Lattice constant a: calculated and measured

### Nb6Ni16Ge7 (Fm-3m)
| source | value | notes |
|---|---|---|
| GGA-PBE | 11.46 Å | calculated |
| measured | 11.504 Å | Mg6Cu16Si7 type |
| measured | 11.425 Å | Mg6Cu16Si7 type |

### rutile-type PdF2 (P42/mnm)
| source | value | notes |
|---|---|---|
| r²SCAN | 4.759 Å | calculated |
| GGA-PBEsol | 4.816 Å | calculated |
| measured | 4.93 Å | rutile |
| measured | 4.956 Å | rutile, X-ray powder diffraction |

### LiH3N3C3O3Cl (R3m)
| source | value | notes |
|---|---|---|
| r²SCAN | 7.725 Å | calculated |
| HSE | 7.713 Å | calculated |
| GGA-PBEsol | 7.704 Å | calculated |
| measured | 7.708 Å | synchrotron powder X-ray diffraction |

### AlB2-type ScB2 (P6/mmm)
| source | value | notes |
|---|---|---|
| HSEsol | 3.123 Å | calculated |
| HSE | 3.134 Å | calculated |
| LDA | 3.099 Å | calculated |
| measured | 3.146 Å | AlB2 type |
| measured | 3.148 Å | 295 K, quoted from earlier work |
| measured | 3.148 Å | AlB2 type, X-ray powder diffraction |
| measured | 3.15 Å | single crystal, 213 K, single-crystal X-ray diffraction |

### Gd2Zr2O7 (Fd-3m)
| source | value | notes |
|---|---|---|
| PBE+U | 10.64 Å | calculated |
| GGA-PBEsol | 10.51 Å | calculated |
| measured | 10.532 Å | pyrochlore |
| measured | 10.503 Å | pyrochlore, powder XRD |
| measured | 10.525 Å | cubic pyrochlore, ceramic, X-ray diffraction |

### Hg3S2F2 (I213)
| source | value | notes |
|---|---|---|
| HSE | 8.31 Å | calculated |
| r²SCAN | 8.182 Å | calculated |
| measured | 8.14 Å | - |

### Sr3MgPtO6 (R-3c)
| source | value | notes |
|---|---|---|
| LDA | 9.477 Å | calculated |
| GGA-PBE | 9.729 Å | calculated |
| measured | 9.648 Å | K4CdCl6 type, powder, X-ray Rietveld refinement |
| measured | 9.643 Å | 293 K, diffraction |

### LuMo6S8 (R-3)
| source | value | notes |
|---|---|---|
| LDA | 8.889 Å | calculated |
| measured | 9.08 Å | rhombohedral, hexagonal axes |

### half-Heusler AuMnSn
| source | value | notes |
|---|---|---|
| GGA-PBEsol | 6.262 Å | calculated |
| GGA-PBE | 6.371 Å | calculated |
| r²SCAN | 6.348 Å | calculated |
| measured | 6.341 Å | - |
| measured | 6.333 Å | powder X-ray diffraction |

### Co21B6Ge2 (Fm-3m)
| source | value | notes |
|---|---|---|
| GGA-PBEsol | 10.3 Å | calculated |
| GGA-PBE | 10.44 Å | calculated |
| measured | 10.499 Å | Cr23C6 type (tau) |

### 1T-CrTe2
| source | value | notes |
|---|---|---|
| PBE0 | 3.876 Å | calculated |
| GGA-PBE | 3.83 Å | calculated |
| r²SCAN | 3.855 Å | calculated |
| measured | 3.788 Å | powder X-ray diffraction |
| measured | 3.79 Å | 1T, quoted from earlier experiment |
| measured | 3.796 Å | 1.6 K, neutron powder diffraction |
| measured | 3.782 Å | single crystal, 120 K, single-crystal X-ray diffraction |

### half-Heusler YPtSb
| source | value | notes |
|---|---|---|
| r²SCAN | 6.585 Å | calculated |
| GGA-PBE | 6.618 Å | calculated |
| LDA | 6.48 Å | calculated |
| measured | 6.516 Å | diffraction |
| measured | 6.538 Å | MgAgAs type |
| measured | 6.532 Å | powder |